{"formula": "ordered IrGe₀.₅Si₀.₅", "sg": "Pmn2₁", "case": "uniaxially strained by -1% along [100]", "xc": "DFT (PBEsol)", "distance from germanium to the furthest atom in its first coordination sphere [Å]": 2.799, "mean ε_trans [%]": 0.345}
{"formula": "ordered CdS₀.₅Te₀.₅", "sg": "P4̄m2", "case": "(110) in-plane biaxial strain of +1.5%, no out-of-plane cell relaxation", "xc": "DFT (PBE)", "calculated direct gap E_g,dir [eV]": 0.368}
{"formula": "InVO4", "sg": "Cmmm", "xc": "MACE-MPA-0+D3(BJ) (machine-learned potential)", "V/N [Å³ per atom]": 12, "expt.": "InVO4 (Cmcm): volume 13.53 Å³/atom (diffraction)"}
{"formula": "GeTe", "case": "two-dimensional structure", "xc": "r2SCAN meta-GGA", "calculated E_g [eV]": 1.0}
{"formula": "ordered Sn₀.₁Si₀.₄Ge₀.₅", "sg": "Imm2", "case": "+1% biaxial strain parallel to (001)", "xc": "DFT (PBEsol)", "V/N [Å³ per atom]": 23}
{"formula": "B2 CoSi", "case": "under 1.5 GPa", "xc": "MACE-MPA-0 (machine-learned potential)", "remark": "without LO-TO splitting", "ω_max(Γ) [cm-1]": 303, "expt.": "CoSi (B20 cubic, P213) at ambient pressure: highest zone-centre phonon 423.4 cm⁻¹ (single crystal, 40 K, inelastic neutron scattering)"}
{"formula": "W₆Mo", "sg": "Fmmm", "case": "uniaxially strained by +0.75% along [010]", "xc": "r2SCAN+rVV10", "near-Fermi-level density of states (DOS, window half-width ≈ 0.2 eV) [states/eV per atom]": 0.416, "strain energy per atom [meV per atom]": 1.176, "uniaxial stress (tension positive) [GPa]": 3.301}
{"formula": "Ga4InN5", "sg": "R-3m", "case": "-0.5% biaxial strain in the (0001) plane", "xc": "DFT (PBEsol)", "CBM effective mass [m_e]": 0.23}
{"formula": "In₂NAs", "sg": "R3m", "xc": "DFT-LDA", "near-Fermi-level density of states (DOS, window half-width ≈ 0.2 eV) [states/eV per atom]": 0.177, "mean carrier speed at the Fermi energy [10⁵ m/s]": 3.902}
{"formula": "Ge₂Si", "sg": "C2/m", "case": "under 2 GPa", "xc": "rVV10", "calculated direct gap E_g,dir [eV]": 0.768}
{"formula": "BeCd3S3Se", "sg": "R3m", "xc": "RPBE", "V/N [Å³ per atom]": 25}
{"formula": "wurtz-stannite Li₂CdSnS₄", "case": "-1.5% biaxial strain parallel to (010)", "xc": "r2SCAN meta-GGA", "hole effective mass (harmonic mean over directions) [m_e]": 0.700, "strain energy per atom [meV per atom]": 2.550, "average in-plane stress (σ_xx + σ_yy)/2 (tensile > 0) [GPa]": -1.082}
{"formula": "ordered MoS₁.₂₅Se₀.₇₅", "sg": "Cm", "case": "-3.6% biaxial strain parallel to (100)", "xc": "HSE06@PBE", "calculated direct gap E_g,dir [eV]": 1.569}
{"formula": "FePb2TaO6", "sg": "Fm-3m", "case": "-2% uniaxial strain along [001]", "xc": "PET-OMat-S (machine-learned potential)", "remark": "not the ground state", "V/N [Å³ per atom]": 13}
{"formula": "Y₃CCl₅", "sg": "P6̄2m", "xc": "AM05", "CBM effective mass [m_e]": 0.35}
{"formula": "Ba₂HfTe₄", "sg": "I4/mmm", "case": "+1.6% biaxial strain parallel to (001)", "xc": "DFT (PBEsol)", "remark": "doubtful", "near-Fermi-level density of states (DOS, window half-width ≈ 0.2 eV) [states/eV per atom]": 0.110}
{"formula": "YGaP₂", "sg": "P4̄m2", "xc": "DFT (PBE)", "remark": "doubtful: the gap is so narrow that the bands may be inverted", "hole effective mass (harmonic mean over directions) [m_e]": 0.713}
{"formula": "cubic perovskite BaSnO₃", "xc": "DFT (PBEsol)", "V/N [Å³ per atom]": 14, "expt.": "volume 13.87 Å³/atom (diffraction)"}
{"formula": "antiperovskite Yb₃SnO", "sg": "Pm3̄m", "xc": "DFT (PBE)", "B_0 [GPa]": 62}
{"formula": "CdS", "sg": "F-43m", "case": "on the lattice of CdSe", "xc": "PBE+D3(BJ)", "Poisson's ratio (Voigt–Reuss–Hill average)": 0.252, "longitudinal sound speed in the polycrystalline material [km s⁻¹]": 3.613, "v_t (polycrystal) [km s⁻¹]": 2.079, "elastic Debye temperature θ_D [K]": 224.7, "expt.": "unstrained CdS (P63mc): longitudinal speed of sound 4.5 km/s (300 K); unstrained CdS (hexagonal, P63mc): Poisson's ratio 0.38 (polycrystal, 293 K); unstrained CdS (hexagonal, point group 6mm, P63mc): transverse speed of sound 1.8 km/s (single crystal, shear mode); unstrained CdS (wurtzite, P63mc): Debye temperature 215 K (calorimetric, low-temperature limit)"}
{"formula": "Zr2CN", "sg": "R-3m", "case": "+0.5% biaxial strain in the (0001) plane", "xc": "DFT (PBE)", "near-Fermi-level density of states (DOS, window half-width ≈ 0.2 eV) [states/eV per atom]": 0.257, "mean carrier speed at the Fermi energy [10⁵ m/s]": 8.027, "strain energy per atom [meV per atom]": 0.915, "average in-plane stress (σ_xx + σ_yy)/2 (tensile > 0) [GPa]": 2.458}
{"formula": "LuGaPAs", "sg": "Pmm2", "case": "-1.6% biaxial strain parallel to (010)", "xc": "DFT (PBEsol)", "V/N [Å³ per atom]": 25}
{"formula": "IrCoNi2Si4", "sg": "Pm", "case": "-2.4% biaxial strain in the (001) plane", "xc": "DFT (PBE)", "V/N [Å³ per atom]": 12}
{"formula": "AuH", "sg": "P6₃mc", "xc": "DFT (PBE)", "near-Fermi-level density of states (DOS, window half-width ≈ 0.2 eV) [states/eV per atom]": 0.098}
{"formula": "SiC", "sg": "P3m1", "xc": "HSE06@PBE", "calculated E_g [eV]": 2.7, "expt.": "SiC (phase not stated): band gap 3.25 eV"}
{"formula": "Hg₂ZnTe₃", "sg": "C2", "case": "-1% biaxial strain parallel to (001)", "xc": "Stillinger-Weber (force field)", "remark": "doubtful: it relaxed to a cell whose proportions differ from the given one's by over 8%", "V/N [Å³ per atom]": 29}
{"formula": "LiH2N", "sg": "Pccn", "xc": "PBE+D3(BJ)", "lowest zone-center optical phonon frequency (negative if imaginary) [cm-1]": 105.4, "average ε_∞": 2.978, "direction-averaged n(0)": 1.726}
{"formula": "WSe₂", "case": "two-dimensional structure", "xc": "DFT (PBEsol)", "EA [eV]": 3.6}
{"formula": "AlIn₄GaTe₃Se₃", "case": "two-dimensional structure, in-plane strain: -1.5%, biaxial", "xc": "HSE06@PBE", "remark": "doubtful", "EA [eV]": 3.4}
{"formula": "ScNbO4", "sg": "P-4m2", "xc": "DFT (PBEsol)", "a-axis lattice constant [Å]": 3.482, "lattice parameter c [Å]": 5.159, "calculated density [g cm⁻³]": 5.360, "mean nearest-neighbour distance [Å]": 2.006, "shortest O–X distance (X in the first shell) [Å]": 1.968, "distance from oxygen to the furthest atom in its first coordination sphere [Å]": 2.044}
{"formula": "CaRuO₃", "sg": "Imma", "xc": "HSEsol", "highest spin magnetic moment among all atomic sites [μ_B]": 1.157}
{"formula": "W₃GeSi₅", "sg": "Cm", "xc": "DFT (PBE)", "V/N [Å³ per atom]": 14}